Task: estimate the vdW-DF-C09 result for RuIrGa2 (Fm-3m).
Answer: calculated electronic band gap 0.00 eV

Task: estimate the DFT (PBEsol) result for wurtzite beryllium selenide (under +4.5% shear between [1-100] and [11-20]).
Answer: calculated electronic band gap 2.81 eV
Experimentally, unstrained BeSe (F-43m) has a band gap of 4.0 eV.

Task: estimate the HSE06 hybrid DFT result for hexagonal RbIn2TlSe4 (P-6m2).
Answer: calculated electronic band gap 1.39 eV

Task: estimate the sX-LDA result for rhombohedral GeSbSe3 (R-3) (uniaxial ε_[1-100] = +1%, ε⊥ = 0).
Answer: calculated electronic band gap 0.36 eV

Task: estimate the r2SCAN0+SOC result for beta-tellurium trioxide.
Answer: calculated electronic band gap 4.00 eV
Experimentally, it has an optical gap of 3.1 eV (at an unstated temperature, by diffuse reflectance).

Q: What does HSE06 hybrid DFT give for FeAuF6 (R-3)?
A: The calculated electronic band gap is 2.58 eV.

Task: estimate the HSE06 hybrid DFT result for tetragonal Ag2CdVTe4 (I-42m) (-1.5% uniaxial strain parallel to [001]).
Answer: calculated electronic band gap 0.00 eV

Q: What does DFT (PBEsol) give for tetragonal HfAg5 (P4/mmm) (ε_biax = -1% in the (001) plane)?
A: The calculated electronic band gap is 0.00 eV.